Q: What does PBE+U give for TbVO4 (I41/amd)?
A: The volume is 13.8 Å³/atom.
In experiments on it, the volume is 13.58 Å³/atom (diffraction).

Task: estimate the OFR2 result for HoAu3 (Pmmn).
Answer: formation energy -0.76 eV/atom

Task: estimate the BEEF-vdW result for nickel niobate (Pbcn, orthorhombic).
Answer: spin moment of Ni 1.57 μB

Task: estimate the HSEsol result for manganese phosphorus triselenide (R-3, rhombohedral).
Answer: theoretical band gap 2.45 eV
As measured, it has a band gap of 2.5 eV.